With rigid-ion Morse (force field), we obtain for rhombohedral Sn2ZnMg3O8 in No. 166 a volume of 11.5 Å³ per atom. With WC, we obtain for a sheet of TaS2 (+2% biaxial strain in its plane) a density of states within about 0.2 eV of the Fermi level of 0.540 states/eV per atom, an energy relative to the unstrained cell of 9.191 meV/atom and a mean in-plane stress, positive in tension of 2.263 N/m. Calculations on RbAgF3 in Pm-3m (started as Pm-3m) with DFT-LDA yield a lattice constant a of 4.257 Å, a density of 5.389 g/cm³, a mean distance to the nearest neighbour of 2.305 Å and a shortest distance from Ag to another atom of 2.128 Å. Calculations on a sheet of Sb2SeTe2 (+3% biaxial strain in its plane) with HSE yield a computed band gap of 0.92 eV. Calculations on AsAl2BN4 in Cm (at 6 GPa) with GGA-PBEsol yield a mean electron mass of 1.03 electron masses. With GGA-PBEsol, we obtain for monoclinic Ti3GeO8 in No. 6 (uniaxially strained by +2% along [010], zero transverse strain) a computed band gap of 2.71 eV. With rev-vdW-DF2, we obtain for GeBi2Sb2Te7 in P-3m1 (+1% biaxial strain in the (0001) plane) an energy relative to the unstrained cell of 1.214 meV/atom and a mean in-plane stress, positive in tension of 0.654 GPa. Calculations on tetragonal CeCsO2 in No. 123 with GGA-PBE (remark: doubtful) yield a density of states within about 0.2 eV of the Fermi level of 0.869 states/eV per atom and a spin polarisation near the Fermi level of 82.48 %. With GGA-PBEsol, we obtain for rhombohedral PbBaS2 in No. 166 (under uniaxial strain of -3% in the [11-20] direction) a mean electron mass of 0.26 electron masses. With PBEsol+D3(BJ), we obtain for triclinic Ga2Ge4O11 in No. 2 (in the In2Ge4O11 lattice) a computed band gap of 1.56 eV. Calculations on WMoZn12 in R-3m (-3% biaxial strain in the (0001) plane) with PW91 (remark: doubtful) yield a density of states within about 0.4 eV of the Fermi level of 0.368 states/eV per atom and a spin polarisation near the Fermi level of -13.45 %. Calculations on RbH8InN4 in P4/n (+0.75% biaxial strain in the (001) plane) with GGA-PBEsol yield a mean electron mass of 0.41 electron masses. With GGA-PBE, we obtain for cubic zirconium oxysulfide (ZrOS) in No. 198 ((001)-plane biaxial strain: +2.25%) a mean electron mass of 1.00 electron masses. Calculations on rhombohedral zinc metasilicate (ZnSiO3) in No. 155 (under uniaxial strain of +1.5% in the [11-20] direction) with GGA-PBEsol yield a hole mass (harmonic mean over directions) of 1.253 m_e, an energy relative to the unstrained cell of 1.175 meV/atom and a uniaxial stress, positive in tension of 3.018 GPa. With GGA-PBEsol, we obtain for monoclinic InCu2ScO4 in No. 12 ((010) biaxial strain, ε_∥ = +3%, ε_⊥ = 0) a mean electron mass of 0.48 electron masses. Calculations on face-centered cubic ruthenium with PBE+rVV10L yield an elastic constant C44 of 259.0 GPa, a Poisson's ratio (Hill average) of 0.245, a longitudinal speed of sound in a polycrystal of 6.887 km/s, a transverse speed of sound in a polycrystal of 4.001 km/s and an elastic Debye temperature of 552.3 K. Experimentally, Ru (P63/mmc) has a longitudinal speed of sound of 6530 m/s, a transverse speed of sound of 3.93 km/s (single crystal, 295 K) and a Debye temperature of 555 K (compiled low-temperature limit). Experimentally, Ru (hcp, P63/mmc) has a Poisson's ratio of 0.25. Calculations on orthorhombic CuLaSrO4 in No. 65 ((001) biaxial strain, ε_∥ = -2.4%, ε_⊥ = 0) with PET-OMAD-S (machine-learned potential) yield an energy relative to the unstrained cell of 15.29 meV/atom and a mean in-plane stress, positive in tension of -8.323 GPa. With r²SCAN, we obtain for cubic Al2Nb in No. 225 a density of states within about 0.2 eV of the Fermi level of 0.983 states/eV per atom. With PET-MAD-S 1.6 (machine-learned potential), we obtain for trigonal ZrSi2C3 in No. 156 (remark: without LO-TO splitting) a top optical phonon of 882 cm⁻¹. Calculations on Li4MnCo3O8 in R-3m with HSEsol yield a net moment of 0.12 μB per atom. With PET-OMat-S (machine-learned potential), we obtain for rock-salt GeS in Fm-3m (remark: doubtful: it includes the strain energy of another functional's geometry) an energy of formation of -0.21 eV per atom. In the lab, GeS (Pnma) shows a formation enthalpy of -69 kJ/mol (298 K). Calculations on monoclinic ZnMg2Cl6 in No. 12 with PBE+D3(BJ) yield a mean electron mass of 0.54 electron masses. With optB86b-vdW, we obtain for hexagonal germanium telluride (GeTe) in No. 194 (remark: doubtful: the gap is so narrow that the bands may be inverted) a hole mass (harmonic mean over directions) of 0.068 m_e. When GeTe (R3m) is measured, the hole mass is 0.3 m_e (2e+20 carriers per cm³, density-of-states). Calculations on rhombohedral V3Cr4KO12 in No. 148 with r²SCAN yield a net moment of 0.80 μB per atom.